Calculated properties

DFT (r2SCAN) gives ScAlAs2 (#115) (remark: without LO-TO splitting) a highest phonon wavenumber at q = 0 (without LO–TO splitting) of 341 1/cm.
PET-OMAD-S (machine-learned potential) gives LiPdGa2 (Fm-3m) (remark: without LO-TO splitting) a highest phonon wavenumber at q = 0 (without LO–TO splitting) of 351 1/cm.
DFT-PBEsol gives GaBP2 (#156) (at 1.5 GPa) (remark: without LO-TO splitting) a highest phonon wavenumber at q = 0 (without LO–TO splitting) of 715 1/cm.
PBE+D3(BJ) gives CdCl2-type CdBr2 (#166) (at 4 GPa) (remark: without LO-TO splitting) a highest phonon wavenumber at q = 0 (without LO–TO splitting) of 173 1/cm.
SevenNet-0 (machine-learned potential) predicts that AuNi2Si (Fm-3m) (remark: without LO-TO splitting) has a highest phonon wavenumber at q = 0 (without LO–TO splitting) of 198 1/cm.
DFT-PBE gives gamma-MoC (remark: without LO-TO splitting) a highest phonon wavenumber at q = 0 (without LO–TO splitting) of 592 1/cm.
DFT-PBE predicts that rock-salt KBr (Fm-3m) (remark: without LO-TO splitting) has a highest phonon wavenumber at q = 0 (without LO–TO splitting) of 101 1/cm. In experiments on KBr (Fm-3m), the highest zone-centre phonon is 115 cm⁻¹ (film, far-infrared transmission).
CHGNet 0.3.0 (machine-learned potential) gives rock-salt ZrN (Fm-3m) (-1% biaxial strain in the (001) plane) (remark: without LO-TO splitting) a highest phonon wavenumber at q = 0 (without LO–TO splitting) of 277 1/cm.
DFT-PBEsol predicts that β-cristobalite SiO2 (I-42d) (+2% uniaxial strain along [001]) (remark: without LO-TO splitting) has a highest phonon wavenumber at q = 0 (without LO–TO splitting) of 1109 1/cm. Measurements on unstrained SiO2 (P42/mnm) find a highest zone-centre phonon of 966.2 cm⁻¹ (Raman).
EAM (force field) predicts that Ta2AgAl5 (#123) (remark: without LO-TO splitting) has a highest phonon wavenumber at q = 0 (without LO–TO splitting) of 284 1/cm.
MACE-MPA-0 (machine-learned potential) predicts that RuRhAgTi (#216) (remark: without LO-TO splitting) has a highest phonon wavenumber at q = 0 (without LO–TO splitting) of 194 1/cm.
DFT-PBEsol gives CaMgGe2O6 (#148) (remark: without LO-TO splitting) a highest phonon wavenumber at q = 0 (without LO–TO splitting) of 641 1/cm.
optB88-vdW gives rock-salt SnAs (#225) (at 4.5 GPa) (remark: without LO-TO splitting) a highest phonon wavenumber at q = 0 (without LO–TO splitting) of 84 1/cm.
DFT (LDA) predicts that Ti (P6/mmm) (at 3 GPa) (remark: without LO-TO splitting) has a highest phonon wavenumber at q = 0 (without LO–TO splitting) of 230 1/cm.
MACE-MPA-0 (machine-learned potential) gives TiSiC2 (#156) (remark: without LO-TO splitting) a highest phonon wavenumber at q = 0 (without LO–TO splitting) of 636 1/cm.
DFT-PBEsol gives ScAuSi (F-43m) (remark: without LO-TO splitting) a highest phonon wavenumber at q = 0 (without LO–TO splitting) of 269 1/cm.